Calculated properties

Calculations on cubic LaMgCu₄ [F4̄3m] with r²SCAN yield a theoretical bandgap energy of 0.00 eV.
With r²SCAN+rVV10, we obtain for orthorhombic FrMoO₃F [Cmm2] a theoretical bandgap energy of 2.08 eV.
With r²SCAN+rVV10, we obtain for ScTi4P5 [P-3m1] a theoretical bandgap energy of 0.00 eV.
Calculations on orthorhombic BaLaFeMoO₆ [Amm2] with r²SCAN+U yield a theoretical bandgap energy of 0.69 eV.
Calculations on orthorhombic LiBe₄P₃ [Cmcm] with HSE yield a theoretical bandgap energy of 1.43 eV.
Calculations on hexagonal Ti₂V₃P₅ [P6̄m2] with r²SCAN+rVV10 yield a theoretical bandgap energy of 0.00 eV.
Calculations on tetragonal Ta₄C₃ [P4₁22] with r²SCAN yield a theoretical bandgap energy of 0.00 eV.
With HSE, we obtain for tetragonal NaAg₂Cu₂Fe₅Se₁₀ [I4̄] a theoretical bandgap energy of 1.56 eV.
Calculations on orthorhombic Cu₃PSe₂S₂ [Pmn2₁] with HSE yield a theoretical bandgap energy of 1.59 eV.
With HSE, we obtain for orthorhombic TeF₆ (tellurium hexafluoride) [Pnma] a theoretical bandgap energy of 7.16 eV.
Calculations on monoclinic CsTaS₄ [Cc] with GW (G₀W₀@r²SCAN) yield a theoretical bandgap energy of 2.51 eV.
With HSE06+D3, we obtain for orthorhombic ordered GeSe₀.₈S₀.₂ [Pnma] a theoretical bandgap energy of 1.47 eV.
With r²SCAN+U, we obtain for monoclinic AgNi₄O₅ [C2/m] a theoretical bandgap energy of 0.34 eV.
Calculations on Nb2O3 [R-3c] with HSE yield a theoretical bandgap energy of 0.00 eV.
With HSE, we obtain for tetragonal AgClF [P4₁] a theoretical bandgap energy of 1.69 eV.
Calculations on CdMn2UO6 [R3] with r²SCAN+U yield a theoretical bandgap energy of 1.21 eV.
With HSE, we obtain for ZnMnSe2 [Pmn21] a theoretical bandgap energy of 2.67 eV.
Calculations on tetragonal Rb₂HgSnTe₄ [I4̄2m] with r²SCAN+rVV10 yield a theoretical bandgap energy of 0.79 eV.
With r²SCAN, we obtain for rhombohedral Co₃Pd₉Te₈ [R32] a theoretical bandgap energy of 0.00 eV.
Calculations on monoclinic RbSc₃In₃(NO₂)F₂₀ [Pm] (start: r²SCAN) with GW (G₀W₀@r²SCAN) yield a theoretical bandgap energy of 7.97 eV.
Calculations on NiMoO3 [C2] with r²SCAN+U yield a theoretical bandgap energy of 0.79 eV.
With an optimally tuned hybrid, we obtain for post-aragonite calcium carbonate [Pmmn] a theoretical bandgap energy of 8.02 eV.
Calculations on monoclinic RuO₃ (ruthenium trioxide) [P2₁/c] with r²SCAN+rVV10 yield a theoretical bandgap energy of 0.00 eV.
Calculations on trigonal Sb₂SiSe₇ [P31m] with r²SCAN+rVV10 yield a theoretical bandgap energy of 0.53 eV.
With r²SCAN, we obtain for monoclinic TiGe₃ [C2/c] a theoretical bandgap energy of 0.00 eV.
Calculations on Tl(OH)3 [R-3] with HSE yield a theoretical bandgap energy of 2.18 eV.
With r²SCAN+rVV10, we obtain for orthorhombic MgSi₂Se₅ [Cmcm] a theoretical bandgap energy of 2.34 eV.
Calculations on SrCaFeNbO6 [C2/c] with HSE yield a theoretical bandgap energy of 2.37 eV.
Calculations on monoclinic CoPd₃Se [P2₁] with r²SCAN yield a theoretical bandgap energy of 0.00 eV.
With r²SCANh, we obtain for β-tellurium trioxide a theoretical bandgap energy of 2.91 eV. Experimentally, it has a band gap of 3.1 eV (reanalysis of a published diffuse reflectance spectrum).
With HSE, we obtain for monoclinic LaAlTcO₅ [C2/c] a theoretical bandgap energy of 3.02 eV.
With r²SCAN, we obtain for orthorhombic Ca₃CSe [Imm2] a theoretical bandgap energy of 0.00 eV.